At the B3LYP level, monoclinic Ge1 Se1 Sn1 Te1 (space group Pm) shows a calculated energy band gap of 1.12 eV.
According to GGA-PBEsol, the (110) facet of tetragonal silver gallate (space group I-42d) (3.6 Å slab) has a calculated energy band gap of 1.78 eV. In the lab, bulk AgGaO2 (R-3m) shows an optical gap of 2.38 eV (optical onset).
At the r2SCAN+rVV10 level, monoclinic Hf1 O6 Si1 Zr1 (space group P2) shows a calculated energy band gap of 5.04 eV.
At the HSEsol level, Li4TaBiNbVO12 (space group R3) shows a calculated energy band gap of 2.90 eV.
According to GGA-PBEsol, the (11-20) facet of trigonal Ge1 Si2 (space group P3m1) (d<sub>slab</sub> = 5.9 Å, hydrogen termination) has a calculated energy band gap of 1.41 eV.
At the HSE level, monoclinic Cd2 Mg1 O6 Zn3 (space group Cm) shows a calculated energy band gap of 2.09 eV.
At the PBE0@PBE level, the (11-20) facet of CuPt-ordered Ga<sub>2</sub>PAs (7.8 Å slab) shows a calculated energy band gap of 2.38 eV. When bulk Ga2PAs (alloy, F-43m) is measured, the band gap is 2.0 eV (300 K).
At the r²SCAN level, the (010) facet of baddeleyite-type NbNO (10.0 Å slab) shows a calculated energy band gap of 1.08 eV. Experiment gives NbNO (P21/c) a band gap of 2.1 eV (film).
At the HSE06@PBE level, monoclinic Al5 As2 Ga1 P1 Sb3 (space group Pm) shows a calculated energy band gap of 1.14 eV.
At the HSE level, a two-dimensional crystal of monoclinic Bi1 S3 Sb1 (space group Cm) (1 layer thick) shows a calculated energy band gap of 1.92 eV.
At the GGA-PBE level, the (001) facet of monoclinic Ge1 O4 Sn1 (space group P2<sub>1</sub>/c) (7.7 Å slab) shows a calculated energy band gap of 1.23 eV.
At the HSE06@PBE level, the (100) facet of orthorhombic Ge1 O4 Si1 (space group Cmmm) (9.2 Å slab) shows a calculated energy band gap of 4.22 eV.
According to HSE06@PBE, the (010) facet of monoclinic Cd2 S2 Se1 Zn1 (space group Cm) (8.0 Å slab) has a calculated energy band gap of 2.79 eV.
According to BLYP+D3(BJ)+SOC, zinc-blende CdSe (space group F-43m) has a calculated energy band gap of 0.38 eV. Experimentally, it has a band gap of 1.7 eV (zincblende, 300 K).
According to r²SCAN, monoclinic Mo1 S3 Se1 W1 (space group Cm) has a calculated energy band gap of 0.89 eV.
According to r²SCAN, the (11-20) facet of L11 CuNi (8.7 Å slab) has a calculated energy band gap of 0.00 eV.